HfAg4Au4 in Cm, no. 8 by MACE-MPA-0 (machine-learned potential) => average volume per atom 18.2 Å³/atom
Nb2B3 in Cmcm, no. 63 by optPBE-vdW => calculated Eg 0.00 eV
Pb2Cd2S3Te in Cm, no. 8, (010) slab, thickness t = 4.1 Å by DFT-r2SCAN => E_vac − E_CBM 2.76 eV
Y4Bi3 in I-43d, no. 220, neutral Bi_Y, 28-atom host supercell, Y-rich regime by TM (remark: doubtful: it includes the strain energy of another functional's geometry) => E_f 3.44 eV
La2Pd4InGe3 in P-4m2, no. 115, neutral Pd_Ge (4-fold site), 30-atom simulation cell by OFR2 => D(E) averaged from about 0.4 eV below to about 0.4 eV above EF 0.631 states/eV per atom
Hg3Zn5S4Te4 in Pm, no. 6, Cl_Te (site 4 of 4), 1 out of 8 by DFT-HSE06 => energy of substitution 0.30 eV
1T-TiS2, Br_S, 1 out of 18 by r2SCAN+D3(BJ) => calculated largest energy gap near the Fermi level 0.375 eV, calculated electronic gap between occupied and empty levels 0.000 eV [experiment: TiS2 (P-3m1): band gap 0.3 eV (give or take 0.1, an indirect gap, at an unstated temperature, by angle-resolved photoemission, on a nearly stoichiometric sample)]
TaRh2 in P6_3/mmc, no. 194 by optPBE-vdW => D(E) averaged from about 0.4 eV below to about 0.4 eV above EF 0.770 states/eV per atom
BaAg2Sn3 in P6/mmm, no. 191, neutral v_Ba, relative to the pure elements, supercell of 36 atoms by DFT-HSE06 (remark: doubtful: it includes the strain energy of another functional's geometry) => E_f 2.70 eV
SnMoSe4 in Cm, no. 8 by rVV10 => formation energy per atom -0.23 eV/atom
VNbO4 in P2/c, no. 13, (001) slab, thickness t = 10.0 Å by DFT-HSE06 => maximum atom-resolved spin moment 1.625 μB
Pt4SSe2Te5 in P3m1, no. 156, neutral v_Se (site 2 of 2), 36-atom simulation cell by r2SCAN+rVV10 => mean outward NN displacement Δr around the defect 0.044 Å, largest atomic shift in the host crystal 0.112 Å
Mn4N3 in I4/mmm, no. 139, Cu_Mn (5-fold site), 1 out of 20 by DFT-PBEsol => energy of substitution 1.64 eV
InSb3S2Te4 in P1, no. 1, sheet, 1-layer by vdW-DF => E_vac − E_CBM 4.82 eV
Ba2Rh3PdSb4 in C222, no. 21, Cd_Sb (site 2 of 3), 1 out of 12 by SG4 => D(E) averaged from about 0.4 eV below to about 0.4 eV above EF 0.670 states/eV per atom
Cu8Li3Zn3 in C2/m, no. 12 by DFT-HSE06 => calculated Eg 0.00 eV